Computed values

| Crystal | Symmetry | Case | Method | Remark | Result | measured |
|---|---|---|---|---|---|---|
| ScGaO3 | P63/mmc | - | MACE-MPA-0 (machine-learned potential) | - | V/N 12 A^3/atom | - |
| Al6NAs5 | R3 | - | r2SCAN meta-GGA | - | V/N 20 A^3/atom | - |
| TaMo7 | Immm | - | r2SCAN meta-GGA | - | lattice parameter a 3.167 Å; unit-cell edge length b 4.478 Å; unit-cell edge length c 17.93 Å; density 11.14 g/cm³; average nearest-neighbour interatomic distance 2.719 Å | - |
| IrNi5 | P-62m | (0001) in-plane biaxial strain of -0.75% | GGA-PBEsol | - | ε⊥ (normal to the (0001) plane) 0.570 % | - |
| Hg3SSe2 | P3m1 | uniaxial strain ∥ [0001]: +1% | r2SCAN meta-GGA | - | average Poisson strain -0.324 % | - |
| Nb3TeCl7 | P3m1 | - | SevenNet-l3i5+D3(BJ) (machine-learned potential) | - | arithmetic mean of the Voigt and Reuss shear moduli 10.43 GPa; E_VRH 26.90 GPa; C11 76.88 GPa; C12 23.95 GPa; C13 4.85 GPa; C33 19.21 GPa | - |
| D022 VPt3 | I4/mmm | - | HISS | - | magnetic moment 0.3 μB/atom | saturation moment per atom 0.025 μB (4.2 K, high-field magnetization to 150 kOe) |
| Bi3SbSe2Te4 | Pm | (010) in-plane biaxial strain of +2% | TM | - | calculated VBM–CBM gap 0.4 eV | - |
| In3Al3P2As4 | P3m1 | (0001) in-plane biaxial strain of -1.5% | HSE06 hybrid DFT | doubtful | average electron effective mass 0.10 mₑ | - |
| NiCo2 | Fd-3m | - | DFT-LDA | - | DOS within ~0.2 eV of EF 1.680 states/eV per atom; spin polarization near the Fermi level -68.88 %; highest spin magnetic moment among all atomic sites 1.663 Bohr magnetons | - |
| Hf4ZrS10 | C2/m | - | HSE06+D3(BJ) | - | calculated Eg^dir 1.800 eV | - |
| Sr4TiGeO8 | Cmmm | - | MACE-MPA-0 (machine-learned potential) | - | heat of formation -2.9 eV per atom | - |
| C7H9NO2S | P1 | - | DD-r2SCANH | - | calculated VBM–CBM gap 6.9 eV | - |
| CaAlBr6 | Fm-3m | - | r2SCAN-L | - | V/N 38 A^3/atom | - |
| H2HgF4 | C2/m | - | rev-vdW-DF2 | - | average electron effective mass 0.67 mₑ | - |
| CaPb2O5 | P-1 | - | SevenNet-0 (machine-learned potential) | - | bulk elastic modulus 93 GPa | - |